First-principles data

[r2SCAN+rVV10] C4H12CoN2O6S2 in P21/c: bulk modulus = 23 GPa
[r2SCAN+rVV10] As2Te2S in R-3m: bulk modulus = 37 GPa
[DFT (r2SCAN)] LaMnRuC2 in I-4m2: bulk modulus = 147 GPa
[DFT (r2SCAN)] MgRh3Si7 in R-3c: bulk modulus = 160 GPa
[DFT (r2SCAN)] K2Zr(IO3)6 in R-3: bulk modulus = 27 GPa
[DFT (r2SCAN)] Li2Co12P7 in P-6: bulk modulus = 194 GPa
[r2SCAN+rVV10] chromium disulfide in R3m: bulk modulus = 41 GPa
[DFT (r2SCAN)] La4Ni2GaGe4 in C2/m: bulk modulus = 76 GPa
[r2SCAN+rVV10] C18H16CdN14O2 in P-1: bulk modulus = 28 GPa
[r2SCAN+rVV10] C12H18N4O6U in P-1: bulk modulus = 15 GPa
[DFT (r2SCAN)] CaZnGa3 in I-4m2: bulk modulus = 65 GPa
[r2SCAN+rVV10] 1T-TiTe2 in P-3m1: bulk modulus = 31 GPa; vs expt.: bulk modulus 28.6 GPa (1T, CdI2-type trigonal, powder, high-pressure synchrotron XRD)
[DFT (r2SCAN)] Y8Sn5Ge in I-4: bulk modulus = 64 GPa
[DFT (r2SCAN)] KYC8O8 in P4/mcc: bulk modulus = 49 GPa
[DFT (r2SCAN)] LaNiSi3 in I4mm: bulk modulus = 115 GPa
[DFT (r2SCAN)] ortho-II YBCO6.5: bulk modulus = 108 GPa